crystal, space group, case, functional, remark, result, measured
orthorhombic W2NbCN2, Imm2, -, r²SCAN, -, volume 11.2 Å3/atom, -
Sn2TiSe4Te2, C2/m, at 6 GPa, HSE06+D3(BJ), -, theoretical E_gap 0.00 eV, -
hexagonal CuZnAs, P63mc, -, HSE06, without LO-TO splitting, ω_max(Γ) 231 cm-1, -
rhombohedral ordered Mg0.4Cd0.6Te, R3m, (10-10)-plane biaxial strain: -2%, r²SCAN, -, "elastic strain energy 5.161 meV per atom; average in-plane normal stress (+ tensile, − compressive) -1.197 GPa", -
rhombohedral Lu2AsBi, R-3m, lattice parameters set to La2AsBi values, r²SCAN, doubtful, lowest zone-center optical phonon frequency (negative if imaginary) 39.56 cm-1, -
Pb5Se4Te, C2/m, -, HSE06, -, a-axis length 14.63 Å; lattice constant b 4.411 Å; unit cell dimension c 10.82 Å; crystallographic density Dx 8.089 g cm⁻³; avg. NN distance rNN 3.083 Å; β angle of the conventional unit cell 119.5 °, -
cubic VFe3, Pm-3m, [111] axis strained uniaxially by -0.5%, CHGNet 0.3.0 (machine-learned potential), -, lowest zone-center optical phonon frequency (negative if imaginary) 149.2 cm-1, -
trigonal SnSi2Ge3, P3m1, "-1.5% biaxial strain in (0001), no Poisson relaxation", PET-OMat-S (machine-learned potential), -, "elastic strain energy 5.213 meV per atom; average in-plane normal stress (+ tensile, − compressive) -2.314 GPa", -
cubic Mn2CoSn, F-43m, "+2% biaxial strain in (111), no Poisson relaxation", r²SCAN, -, lowest zone-center optical phonon frequency (negative if imaginary) 118.3 cm-1, -
tetragonal CuFeSb, P4/nmm, -, r²SCAN, -, lowest zone-center optical phonon frequency (negative if imaginary) 83.58 cm-1, -
monoclinic Ag2HgSnSeS3, Cm, -, BEEF-vdW, -, ΔE_mix vs. I-42m Ag2HgSnS4 and I-42m Ag2HgSnSe4 1.515 meV per atom, -
Nb4InGeN2, P-6m2, -, optB86b-vdW, -, density of states within about 0.2 eV of the Fermi energy 0.475 states/eV per atom, -
BeHgS2, P-4m2, -, PET-MAD-S 1.6 (machine-learned potential), -, elastic stiffness coefficient c44 41.90 GPa; Poisson's ratio νH in the Hill approximation 0.307; longitudinal sound velocity vl (polycrystalline) 4.543 km s⁻¹; S-wave velocity of the polycrystalline material 2.399 km s⁻¹; Debye temperature ΘD from the average sound velocity 296.6 K, -
tetragonal Cs2TaOBrF4, I4mm, -, OFR2, -, volume 23.9 Å3/atom, -
hexagonal Ti4AuC2S, P-6m2, -, PBEsol, -, elastic stiffness coefficient c33 336.2 GPa; elastic stiffness coefficient c44 62.58 GPa; Poisson's ratio νH in the Hill approximation 0.304; longitudinal sound velocity vl (polycrystalline) 6.378 km s⁻¹; S-wave velocity of the polycrystalline material 3.386 km s⁻¹; Debye temperature ΘD from the average sound velocity 481.3 K, -
Bi2O2Se, I4/mmm, +1% uniaxial strain along [001], r²SCAN, -, volume 18.7 Å3/atom, unstrained Bi2O2Se (I4/mmm): volume = 18.49 Å³/atom (diffraction)